Formula & Space group & Case & Theory & Remark & Theoretical bandgap [eV] & expt. \\
\hline
V6MoGe & Pm-3 & - & PBEsol & - & 0.00 & - \\
Sn$_4$Fe$_4$Ru$_3$OsZr$_4$ & P$\bar{4}$3m & - & HSE06 & - & 1.16 & - \\
In$_3$Ir & Pnma & - & r2SCAN+D3(BJ)-ATM & - & 0.00 & In3Ir (P42/mnm): band gap = 0 eV (metallic, no gap) \\
CaMgLa2 & P4mm & (110) surface, 10.4 Å film & LDA & - & 0.00 & - \\
AlV$_8$ & I4/mmm & - & PBEsol & - & 0.00 & - \\
Al$_5$As$_3$Sb$_2$ & R3m & - & PBEsol & - & 0.57 & - \\
AgNCO & P2$_1$/m & atomically thin sheet, 2 monolayers & HISS & - & 4.66 & - \\
Al$_2$SiSe & I$\bar{4}$2d & - & LDA & - & 1.08 & - \\
orthorhombic perovskite CrCaO$_3$ & - & (001)-oriented surface, 5.2 Å slab & r2SCAN+rVV10 & not the ground state & 0.44 & - \\
WNbTa$_2$C$_3$ & R3m & (11$\bar{2}$0)-oriented surface, 4.6 Å slab & HSE06 & - & 0.00 & - \\
SnPbSi4Ge6 & C2 & - & HSE06 & - & 0.76 & - \\
CmCl$_3$ & P6$_3$/m & - & HSE06 & - & 5.43 & - \\
CaBa$_8$Se$_3$Te$_6$ & P31m & - & evGW0@PBEsol & - & 2.63 & - \\
ScTiCo2 & Fm-3m & (110) surface, 8.5 Å film & r²SCAN & doubtful & 0.00 & - \\
orthorhombic perovskite yttrium indate & - & - & HISS & - & 5.21 & YInO3 (P63cm): band gap = 3.8 eV (powder, diffuse reflectance edge) \\
AlAg$_2$ & Cm & (010)-oriented surface, 5.8 Å slab & r²SCAN & - & 0.00 & - \\
V$_2$Ga$_2$O$_7$ & C2/m & - & PBEsol+SOC & - & 0.15 & - \\
GaZr$_5$HfSb$_2$ & Amm2 & - & HSE12 & - & 0.00 & - \\
Co$_4$YBaP$_4$ & P4/mmm & (101)-oriented surface, 10.6 Å slab & HISS & - & 0.00 & - \\
Zn$_2$AgPd & Fm$\bar{3}$m & (110)-oriented surface, 10.8 Å slab & HISS & - & 0.00 & - \\
MoTa$_2$O$_6$ & P4$_2$/mnm & (001)-oriented surface, 12.8 Å slab & HSE12s+SOC & doubtful: the cell isn't fully relaxed & 0.37 & - \\
Ti$_3$AsSe$_3$ & P6$_3$/m & (11$\bar{2}$0)-oriented surface, 9.8 Å slab & HSE06 & - & 0.00 & - \\
Sn$_2$FeZr$_3$Hf$_3$ & P$\bar{6}$2m & - & HSE06 & - & 0.00 & - \\
CuNi$_2$Hf & I4/mmm & (100)-oriented surface, 5.6 Å slab & HISS+SOC & - & 0.00 & - \\